DFT results

According to hybrid DFT (HSE06), tetragonal Cu₂ScInO₂Te₂ (P4mm, tetragonal) has a volume of 17.8 A^3/atom. At the hybrid DFT (HSE06) level, cubic Ga₃InAu₄Hf₄ (P-43m, cubic) shows a volume of 20.7 A^3/atom. At the hybrid DFT (HSE06) level, LiY2AuO2Te2 (P-4m2) (+1.6% uniaxial strain along [100]) shows a volume of 19.8 A^3/atom. At the DFT (r2SCAN) level, tetragonal Ag₂MgSiS₄ (I-42m, tetragonal) (under an applied pressure of 2 GPa) shows a volume of 21.1 A^3/atom. At the PET-MAD-S 1.6 (machine-learned potential) level, tetragonal RuNb₂ (I4/mmm, tetragonal) shows a volume of 16.6 A^3/atom. According to PET-OMat-S (machine-learned potential), tetragonal Zn₂Ru₄HfGe (P4/mmm, tetragonal) has a volume of 14.6 A^3/atom. At the AM05 level, BaSrMgMoO6 (F-43m) (at 20 GPa) shows a volume of 11.3 A^3/atom. At the DFT (PBEsol) level, monoclinic TlKS (P2₁/m, monoclinic) shows a volume of 30.6 A^3/atom. According to DFT (PBEsol), monoclinic Ti₄PAsBiSb (P2/m, monoclinic) ((001) biaxial strain, ε = -3%) has a volume of 18.1 A^3/atom. At the DFT-LDA level, NbRuCu (P63/mmc) shows a volume of 13.7 A^3/atom. According to DFT (r2SCAN), cubic GeP₂ (Pa-3, cubic) has a volume of 17.7 A^3/atom. At the DFT (r2SCAN) level, tetragonal AgYF₄ (P4/mmm, tetragonal) shows a volume of 14.2 A^3/atom. At the MS1 level, cubic MgCoSb (F-43m, cubic) shows a volume of 17.9 A^3/atom. According to vdW-DF-cx, trigonal Sn₂Ag₂LaSr (P-3m1, trigonal) has a volume of 26.9 A^3/atom. At the DFT (r2SCAN) level, rhombohedral In₄Au₂Ni (R-3m, rhombohedral) shows a volume of 21.4 A^3/atom. According to SevenNet-0 (machine-learned potential), orthorhombic PdCoSrBaN (Imma, orthorhombic) has a volume of 22.4 A^3/atom. At the DFT-LDA level, BaSrCu3O5 (Amm2) shows a volume of 13.5 A^3/atom. At the SevenNet-0 (machine-learned potential) level, tetragonal Ca₃AsFBr₂ (P4/mmm, tetragonal) shows a volume of 27.8 A^3/atom. At the DFT (r2SCAN) level, Pb4CdTe5 (I4/mmm) shows a volume of 33.7 A^3/atom. According to r2SCAN+SOC, D019 InTi₃ (P6₃/mmc, hexagonal) has a volume of 18.0 A^3/atom. At the DFT (r2SCAN) level, tetragonal In₄NPSbAs (I-4, tetragonal) shows a volume of 25.2 A^3/atom. At the SevenNet-0 (machine-learned potential) level, hexagonal Pd₅Mn (P-62m, hexagonal) (remark: not the ground state) shows a volume of 15.3 A^3/atom. According to DFT (r2SCAN), LiVF6 (Fm-3m) has a volume of 13.5 A^3/atom. At the DFT (PBEsol) level, tetragonal Y₂La₂O (P4/mmm, tetragonal) shows a volume of 25.4 A^3/atom. According to PET-OMat-S (machine-learned potential), tetragonal Ag₄Rh (I4/m, tetragonal) (under uniaxial strain of -2.4% in the [001] direction) has a volume of 16.9 A^3/atom. According to SevenNet-0 (machine-learned potential), tetragonal GaInCu₂Se₄ (I-4, tetragonal) has a volume of 24.0 A^3/atom. At the hybrid DFT (HSE06) level, tetragonal GaCd₂CuTe₄ (I-4, tetragonal) shows a volume of 31.3 A^3/atom. According to DFT (r2SCAN), WP2 (Cmc21) (-1% biaxial strain in the (100) plane) has a volume of 14.6 A^3/atom. In the lab, unstrained WP2 (Cmc21) shows a volume of 14.64 Å³/atom (diffraction). At the DFT (r2SCAN) level, LaAg2InO4 (P-3m1) shows a volume of 17.2 A^3/atom. According to PET-MAD-S 1.6 (machine-learned potential), rhombohedral Zn₅S₄Te (R3m, rhombohedral) has a volume of 21.3 A^3/atom. According to hybrid DFT (HSE06), rhombohedral Hg₂SeTe (R3m, rhombohedral) ((11-20) biaxial strain, ε = +1.5%) has a volume of 32.9 A^3/atom. At the PET-MAD-S 1.6 (machine-learned potential) level, SnGe7 (P3m1) shows a volume of 24.6 A^3/atom.